DFT results

compound & symmetry & case & experiment & theory & result \\
\hline
W3Nb & #225 & - & - & PET-OMAD-S (machine-learned potential) & GH 98.28 GPa; aggregate Young's modulus Y (VRH) 261.6 GPa; highest phonon frequency at q = 0 for the cell used in the calculation 231.9 cm-1; mixing energy relative to Nb and W in the Im-3m structure -41.36 meV atom⁻¹; Poisson's ratio νH in the Hill approximation 0.331; polycrystalline longitudinal elastic wave velocity vl 4.835 km s⁻¹ \\
Cd3BaO4 & #221 & - & - & DFT-PBEsol & GH 38.97 GPa; aggregate Young's modulus Y (VRH) 104.8 GPa; highest phonon frequency at q = 0 for the cell used in the calculation 457.5 cm-1; Poisson's ratio νH in the Hill approximation 0.344; polycrystalline longitudinal elastic wave velocity vl 4.704 km s⁻¹; vt (polycrystal) 2.291 km s⁻¹ \\
cubic perovskite cesium cadmium fluoride & - & - & shear modulus 28.5 GPa (single crystal), C11 107.8 GPa (elastic wave velocities), C12 40.5 GPa (elastic wave velocities), C44 25 GPa (elastic wave velocities) & DFT-PBEsol & GH 25.86 GPa; aggregate Young's modulus Y (VRH) 68.16 GPa; single-crystal elastic constant C11 110.7 GPa; single-crystal elastic constant C12 38.24 GPa; single-crystal elastic constant C44 20.57 GPa \\
cubic disodium sulfide & - & - & C11 81.4 GPa (antifluorite), C12 33.4 GPa (antifluorite), C44 21.3 GPa (antifluorite) & DFT-PBEsol & GH 18.32 GPa; aggregate Young's modulus Y (VRH) 45.52 GPa; single-crystal elastic constant C11 55.27 GPa; single-crystal elastic constant C12 16.56 GPa; single-crystal elastic constant C44 17.65 GPa; highest phonon frequency at q = 0 for the cell used in the calculation 243.9 cm-1 \\
iron pyrite (FeS2) & - & - & shear modulus 125.7 GPa (pyrite, single crystal, 298 K), Young's modulus 299.9 GPa (pyrite), C11 361 GPa (cubic, single crystal), C12 31 GPa (single crystal, 300 K), C44 105.2 GPa (pyrite, single crystal, 298 K) & DFT-PBEsol & GH 151.8 GPa; aggregate Young's modulus Y (VRH) 356.6 GPa; single-crystal elastic constant C11 455.6 GPa; single-crystal elastic constant C12 46.19 GPa; single-crystal elastic constant C44 124.1 GPa \\
wurtzite indium(III) nitride & - & under biaxial strain of +1.2% in the (0001) plane & InN (P63mc): C11 225 GPa (film, grazing-incidence inelastic x-ray scattering), C13 108 GPa (film, grazing-incidence inelastic x-ray scattering), C33 265 GPa (film, grazing-incidence inelastic x-ray scattering); unstrained InN (wurtzite, P63mc): C12 104 GPa (300 K) & DFT-PBEsol & GH 54.47 GPa; aggregate Young's modulus Y (VRH) 142.9 GPa; single-crystal elastic constant C11 207.2 GPa; single-crystal elastic constant C12 97.30 GPa; single-crystal elastic constant C13 83.13 GPa; single-crystal elastic constant C33 202.0 GPa \\
ZnMgTe2 & #115 & - & - & PET-OMAD-S (machine-learned potential) & GH 16.07 GPa; aggregate Young's modulus Y (VRH) 42.65 GPa; single-crystal elastic constant C11 66.82 GPa; single-crystal elastic constant C12 20.68 GPa; single-crystal elastic constant C13 34.53 GPa; single-crystal elastic constant C33 57.08 GPa \\
beta-cristobalite silicon dioxide & #122 & - & SiO2 (amorphous): Young's modulus 73 GPa (bulk); SiO2 (amorphous, fused quartz): shear modulus 31.2 GPa (298 K) & PET-OMAD-S (machine-learned potential) & GH 29.38 GPa; aggregate Young's modulus Y (VRH) 61.09 GPa; single-crystal elastic constant C11 80.52 GPa; single-crystal elastic constant C12 -38.29 GPa; single-crystal elastic constant C13 13.30 GPa; single-crystal elastic constant C33 77.90 GPa \\
GaBP2 & #160 & - & - & PET-OMAD-S (machine-learned potential) & GH 64.82 GPa; aggregate Young's modulus Y (VRH) 162.2 GPa; single-crystal elastic constant C11 190.5 GPa; single-crystal elastic constant C12 60.87 GPa; single-crystal elastic constant C13 56.84 GPa; single-crystal elastic constant C33 253.2 GPa \\
Mo2NbTa & #10 & - & - & MACE-MPA-0 (machine-learned potential) & GH 78.32 GPa; aggregate Young's modulus Y (VRH) 212.9 GPa; Poisson's ratio νH in the Hill approximation 0.359; polycrystalline longitudinal elastic wave velocity vl 5.570 km s⁻¹; vt (polycrystal) 2.609 km s⁻¹; θD from elastic constants 341.4 K \\
β-tin & #141 & - & shear modulus 20.6 GPa (β (tetragonal)), Young's modulus 49.9 GPa (cast), C11 72 GPa (β, 301 K), C12 59.4 GPa (β-Sn (white), 300 K), C13 35.78 GPa (β-Sn (white), 300 K), C33 88 GPa (β, 301 K) & PET-OMAD-S (machine-learned potential) & GH 11.78 GPa; aggregate Young's modulus Y (VRH) 32.96 GPa; single-crystal elastic constant C11 66.64 GPa; single-crystal elastic constant C12 63.56 GPa; single-crystal elastic constant C13 30.63 GPa; single-crystal elastic constant C33 103.7 GPa \\
cubic boron arsenide & - & at p = 12 GPa & BAs (cubic, F-43m) at ambient pressure: shear modulus 128 GPa, Young's modulus 388 GPa (single crystal), C44 149 GPa (single crystal, 298 K); BAs (zinc blende, F-43m) at ambient pressure: C11 285 GPa (single crystal, surface acoustic waves and picosecond ultrasonics), C12 79.5 GPa (single crystal, from C11 and literature bulk modulus) & DFT-PBEsol & GH 142.6 GPa; aggregate Young's modulus Y (VRH) 341.1 GPa; single-crystal elastic constant C11 332.8 GPa; single-crystal elastic constant C12 114.2 GPa; single-crystal elastic constant C44 170.3 GPa \\
BeK4P2 & #166 & - & - & PET-OMAD-S (machine-learned potential) & GH 6.12 GPa; aggregate Young's modulus Y (VRH) 16.48 GPa; single-crystal elastic constant C11 31.94 GPa; single-crystal elastic constant C12 12.11 GPa; single-crystal elastic constant C13 7.22 GPa; single-crystal elastic constant C33 45.16 GPa \\
AlRuTi2 & #123 & - & - & PET-OMAD-S (machine-learned potential) & GH 50.32 GPa; aggregate Young's modulus Y (VRH) 135.6 GPa; single-crystal elastic constant C11 180.5 GPa; single-crystal elastic constant C12 132.8 GPa; single-crystal elastic constant C13 132.3 GPa; single-crystal elastic constant C33 172.0 GPa \\
γ-cuprous bromide & - & - & C11 43.5 GPa, C12 34.9 GPa, C44 14.7 GPa & PET-OMAD-S (machine-learned potential) & GH 10.18 GPa; aggregate Young's modulus Y (VRH) 28.74 GPa; single-crystal elastic constant C11 61.11 GPa; single-crystal elastic constant C12 50.91 GPa; single-crystal elastic constant C44 16.11 GPa; Poisson's ratio νH in the Hill approximation 0.412 \\
half-Heusler LuPtSb & F-43m & - & - & DFT-PBEsol & GH 55.02 GPa; aggregate Young's modulus Y (VRH) 142.5 GPa; single-crystal elastic constant C11 181.6 GPa; single-crystal elastic constant C12 83.00 GPa; single-crystal elastic constant C44 59.20 GPa; Poisson's ratio νH in the Hill approximation 0.295 \\